Calculated properties

| compound | symmetry | method | compression modulus [GPa] | experimental value |
|---|---|---|---|---|
| B2 nickel monoaluminide | Pm-3m | DFT-LDA | 181 | bulk modulus 166 GPa |
| intermetallic TiWZn6 | P4/mmm | PET-OMat-S (machine-learned potential) | 116 | - |
| PNbO4 | Cmcm | DFT (PBE) | 126 | - |
| rock salt tantalum monocarbide | - | PET-OMat-S (machine-learned potential) | 323 | bulk modulus 344 GPa (room-temperature experiment of Brown et al. 1966) |
| intermetallic FePt2Ni | Pmmm | EAM (force field) | 212 | - |
| intermetallic Ti2AgAl5 | P2 | EAM (force field) | 70 | - |
| Al4PAs3 | R3m | DFT (PBEsol) | 76 | - |
| intermetallic ScNbCo2Sn2 | R3m | PET-OMat-S (machine-learned potential) | 113 | - |
| Al4Te2SeS | P31m | PET-MAD-S 1.6+D3(BJ) (machine-learned potential) | 24 | - |
| wurtzite gallium(III) arsenide | - | DFT (r2SCAN) | 73 | GaAs (F-43m): bulk modulus 75.4 GPa (298 K, adiabatic) |
| CdZnBr2I2 | Pmm2 | PET-OMAD-S+D3(BJ) (machine-learned potential) | 20 | - |
| Ga4P3As | Cm | DFT (PBEsol) | 81 | - |